Simulation summary

Within PBEsol, Ni$_3$Rh$_5$ (Cmmm, orthorhombic) is found to have a calculated E$_{gap}$ of 0.00 eV. Ba$_2$Al$_3$Ge (Pmm2, orthorhombic) was studied in r²SCAN, where its calculated E$_{gap}$ equals 0.00 eV. ScTe$_5$ (P-1, triclinic) was studied in DD-r²SCANH with spin-orbit coupling, where its calculated E$_{gap}$ equals 0.66 eV. When Bi2Te1.5S1.5 (alloy, R-3m) is measured, the band gap is 0.2 eV (ARPES at 10-80 K). Within HSE06, Bi$_4$Te$_3$S$_3$ (R3m, rhombohedral) (remark: without spin-orbit coupling) is found to have a calculated E$_{gap}$ of 0.73 eV. BiGaO3 (Pcca) was studied in G0W0 with spin-orbit coupling, where its calculated E$_{gap}$ equals 3.34 eV. Nd$_2$CF$_2$ (P-3m1, trigonal) was studied in rev-vdW-DF2 (remark: 4f levels left out), where its calculated E$_{gap}$ equals 0.83 eV. Bi$_{10}$Se$_3$ (R-3m, rhombohedral) was studied in HSE06, where its calculated E$_{gap}$ equals 0.00 eV. Within HSE06, Zr$_3$Al$_2$N (P4$_1$32, cubic) is found to have a calculated E$_{gap}$ of 0.00 eV. KLaTa$_2$O$_7$ (Amm2, orthorhombic) was studied in HSE06, where its calculated E$_{gap}$ equals 3.82 eV. In the lab, MgGeP2 (sphalerite, F-43m) shows a band gap of 2.0 eV. Within an optimally tuned hybrid with spin-orbit coupling, chalcopyrite MgGeP$_2$ is found to have a calculated E$_{gap}$ of 2.24 eV. Within r²SCAN, YZr$_4$Ru$_5$ (P4/mmm, tetragonal) is found to have a calculated E$_{gap}$ of 0.00 eV. Within HSE06, Mn$_3$FeS$_6$ (Pm, monoclinic) is found to have a calculated E$_{gap}$ of 1.74 eV. Within r²SCAN+rVV10, In$_4$As$_3$P (P-43m, cubic) is found to have a calculated E$_{gap}$ of 0.33 eV. Within r²SCAN, BaZn$_3$Al$_2$ (Cmcm, orthorhombic) is found to have a calculated E$_{gap}$ of 0.00 eV. Within GW (G0W0 from r²SCAN), Ca$_3$Ga$_3$N$_5$ (P-1, triclinic) (start: r²SCAN) is found to have a calculated E$_{gap}$ of 3.12 eV. Within r²SCAN, Fe$_{13}$Ge$_2$ (C2/m, monoclinic) is found to have a calculated E$_{gap}$ of 0.00 eV. Within r²SCAN, Zn$_2$V$_2$O$_7$ (P2$_1$/c, monoclinic) is found to have a calculated E$_{gap}$ of 3.16 eV. CsTlHg2Se4 (I222) was studied in an optimally tuned hybrid with spin-orbit coupling, where its calculated E$_{gap}$ equals 2.54 eV. CdSnF6 (R-3) was studied in HSE06, where its calculated E$_{gap}$ equals 6.25 eV. sulvanite Cu$_3$NbTe$_4$ was studied in DD-RSH-CAM with spin-orbit coupling, where its calculated E$_{gap}$ equals 1.51 eV. Within r²SCAN, NaPrPb (P6$_3$/mmc, hexagonal) (remark: 4f levels left out) is found to have a calculated E$_{gap}$ of 0.00 eV. Within HSE06, ZnBeO$_2$ (Pna2$_1$, orthorhombic) is found to have a calculated E$_{gap}$ of 4.82 eV. Experimentally, GaTaO4 (P2/c) has a band gap of 4.61 eV (powder, diffuse reflectance). Within an optimally tuned hybrid with spin-orbit coupling, GaTaO$_4$ (Pnc2, orthorhombic) is found to have a calculated E$_{gap}$ of 5.61 eV. Within HSE06, NaBaSbS3 (P21/c) is found to have a calculated E$_{gap}$ of 2.77 eV. Within HSE06, K2Zn5As4 (Cmcm) is found to have a calculated E$_{gap}$ of 1.13 eV. Li$_4$NH (I4$_1$/a, tetragonal) was studied in HSE06, where its calculated E$_{gap}$ equals 3.04 eV. Within DD-r²SCANH with spin-orbit coupling, AsPO$_5$ (P2$_1$2$_1$2$_1$, orthorhombic) is found to have a calculated E$_{gap}$ of 6.49 eV. SrSc2Se4 (Fd-3m) was studied in HSE06, where its calculated E$_{gap}$ equals 2.66 eV. Within HSE06, Ag$_2$ZnIn$_2$S$_5$ (Cm, monoclinic) is found to have a calculated E$_{gap}$ of 1.26 eV. MgFe(CO3)2 (R-3) was studied in r²SCAN+U, where its calculated E$_{gap}$ equals 3.35 eV. Within PBEsol, Sr7In3N2 (Cmmm) is found to have a calculated E$_{gap}$ of 0.00 eV. Within r²SCAN, Fe$_4$Co$_3$ (R-3m, rhombohedral) is found to have a calculated E$_{gap}$ of 0.00 eV.